{"compound": "CrBa2S4", "space_group": "Pnma", "system": "(001) surface, slab: large", "method": "the study of adsorption in HSE06+D4 (starting from r²SCAN's structures)", "adsorption energy of H by HSE06+D4 [eV]": -0.14}
{"compound": "CoP", "space_group": "Pnma", "system": "(011) surface", "method": "DFT-r2SCAN", "adsorption energy of H by r2SCAN [eV]": -0.20, "adsorption energy of CO by r2SCAN [eV]": -0.99, "adsorption energy of H less that of CO by r2SCAN [eV]": 0.79}
{"compound": "Sc8Hf2N9", "space_group": "R-3m", "method": "DFT-r2SCAN", "density [g/cm³]": 6.13, "energy above competing phases [meV/atom]": 28, "cohesive energy [eV/atom]": 6.69, "states at Fermi level [per eV per atom]": 0.13}
{"compound": "1T-ZrS2", "system": "(0001) surface", "method": "DFT-r2SCAN", "ionization energy [eV]": 6.79, "lab value": "ZrS2 (P-3m1): ionisation energy 6.9 eV (single crystal, (001) face, photoemission threshold)"}
{"compound": "Al2GeO5", "space_group": "Cc", "method": "DFT-r2SCAN", "calculated band gap [eV]": 4.84}
{"compound": "RhNiEr2As2", "space_group": "P-6m2", "method": "r²SCAN+rVV10", "formation energy [eV per atom]": -1.18}
{"compound": "AlMgLaSiN4", "space_group": "I-4", "method": "an estimate of Ce³⁺'s light (r²SCAN+U ΔSCF and a learned potential's force constants, scaled to measurement)", "estimated energy of Ce³⁺'s 5d-4f emission [eV]": 2.43}
{"compound": "NbRaO3", "space_group": "P6_3/mmc", "system": "(11-20) surface", "method": "r²SCAN+rVV10", "surface energy [J/m²]": 1.47}